Calculated properties

compound  symmetry  system  method  remark  result  lab value
hexagonal InTe  P-6m2  -  r²SCAN+D4  -  cell volume per atom 36.3 Å³ per atom  InTe (Fm-3m): volume 29.22 Å³/atom (diffraction)
trigonal PbGe7  P3m1  -  PET-OMAD-S (machine-learned potential)  -  E_f 0.11 eV atom⁻¹  -
hexagonal Sc2GaAlO6  P-6m2  under biaxial strain of -1.2% in the (11-20) plane  SevenNet-0 (machine-learned potential)  -  strain-induced change in total energy 2.749 meV per atom; ⟨σ∥⟩ (tension positive) -3.339 GPa  -
L12 Fe3Ni  Pm-3m  [001] axis strained uniaxially by -0.5%  WC  -  density of states N(E) averaged over approximately EF ± 0.2 eV 1.430 states/eV per atom; ⟨vF⟩ 2.562 10⁵ m/s; DOS spin polarization near EF 22.42 %; largest atomic spin magnetic moment 1.765 μB  -
cubic ZrPtGe  F-43m  -  LDA  -  lowest optical phonon frequency at Γ (imaginary shown as negative) 180.8 cm^-1; ε∞ (isotropic average) 17.15; static refractive index n(0) averaged over directions 4.141; Δn (ne − no) 0.000  -
orthorhombic Ti2N2ClBr  Pmm2  under biaxial strain of +0.75% in the (001) plane  PBE+D3(BJ)  -  strain-induced change in total energy 1.387 meV per atom; ⟨σ∥⟩ (tension positive) 1.762 GPa  -
orthorhombic Ta2CuAl  Pmmm  -  WC  -  density of states N(E) averaged over approximately EF ± 0.2 eV 0.545 states/eV per atom  -
cubic Tl3BiF6  Fm-3m  under 2 GPa  PBE  -  cell volume per atom 22.3 Å³ per atom  -
orthorhombic Ca2ScCoO5  Ima2  -  PBE+U  -  magnetic moment 0.00 μ_B/atom  -
trigonal ReMoSSe3  P3m1  -  rSCAN  doubtful: it includes the strain energy of another functional's geometry  E_f -0.50 eV atom⁻¹  -
Ge2PBr  -  atomically thin sheet  LDA  -  electron effective mass m* 0.17 m0  -
BaSnCSe  R3m  at 2 GPa  r2SCAN  -  lattice parameter a 4.122 Å; unit cell dimension c 23.72 Å; crystallographic density Dx 4.953 g/cm³; mean nearest-neighbour (NN) spacing 2.346 Å; mean bond length between the Ba site and its 3 nearest neighbours 2.632 Å  -
orthorhombic Ag3CuIn4  Pmm2  -  LDA  doubtful: it includes the strain energy of another functional's geometry  E_f 0.06 eV atom⁻¹  -
Mo4AlS8  F-43m  +0.75% biaxial strain in the (001) plane  LDA  -  largest atomic spin magnetic moment 0.000 μB  -
ScTaSe2Te2  P3m1  -  MS2  doubtful: it includes the strain energy of another functional's geometry  E_f -0.81 eV atom⁻¹  -
tetragonal Ca2HfZrO6  P4/mmm  -  SCAN  -  electron effective mass m* 0.52 m0  -